DFT results

When Sr3ZrMoO7 (space group I4mm) (with the lattice vectors of Sr3TiMoO7) is calculated with WC, the density of states within about 0.4 eV of the Fermi energy is 0.220 states/eV per atom. When Au2AgSn3 (space group P-3m1) (with the lattice vectors of Au2CuSn3) is calculated with DFT (PBEsol), the density of states within about 0.4 eV of the Fermi energy is 0.320 states/eV per atom. When VPt7Si5Ge3 (space group Pm) is calculated with MS2, the density of states within about 0.4 eV of the Fermi energy is 0.358 states/eV per atom. When Cu2FeSnSe4 (space group Fmm2) (-0.8% equibiaxial strain in (100)) is calculated with DFT (PBE), the density of states within about 0.4 eV of the Fermi energy is 0.412 states/eV per atom, the max. atomic spin moment ms is 3.105 μB, the strain energy per atom is 0.926 meV atom⁻¹ and the mean biaxial stress (tension positive) is -0.772 GPa. When NbMoCSi (space group P3m1) (ordered, space group P3m1, 57% unlike pairs) is calculated with AM05, the density of states within about 0.4 eV of the Fermi energy is 0.588 states/eV per atom. We ran DFT (PBE) on Ta3SbSe10 (space group P4mm) and found that its density of states within about 0.4 eV of the Fermi energy is 0.382 states/eV per atom. As measured, Nd2NiO4 (P42/ncm) has an ordered moment of 3.2 μB (for Nd, at 1.5 K, by neutron diffraction, on a polycrystal). We ran DFT (PBEsol) on Nd2NiO4 (space group Fmmm) (under an applied pressure of 5 GPa) and found that its density of states within about 0.4 eV of the Fermi energy is 1.433 states/eV per atom and its max. atomic spin moment ms is 2.903 μB. When InBN2 (space group Amm2) is calculated with rev-vdW-DF2, the density of states within about 0.4 eV of the Fermi energy is 0.273 states/eV per atom. When HfVO4 (space group P2_1/c) is calculated with DFT (PBEsol), the density of states within about 0.4 eV of the Fermi energy is 0.420 states/eV per atom and the max. atomic spin moment ms is 0.987 μB. We ran optB86b-vdW on Pb3Ge13 (space group P3m1) (under an applied pressure of 4 GPa) and found that its density of states within about 0.4 eV of the Fermi energy is 0.170 states/eV per atom. We ran DFT (PBEsol) on Ta3AlC2 (space group P6_3/mmc) (-0.75% equibiaxial strain in (10-10)) and found that its density of states within about 0.4 eV of the Fermi energy is 0.195 states/eV per atom, its strain energy per atom is 2.390 meV atom⁻¹ and its mean biaxial stress (tension positive) is -3.825 GPa. We ran DFT (LDA) on Nb2WZrSe8 (space group Imm2) and found that its density of states within about 0.4 eV of the Fermi energy is 0.646 states/eV per atom.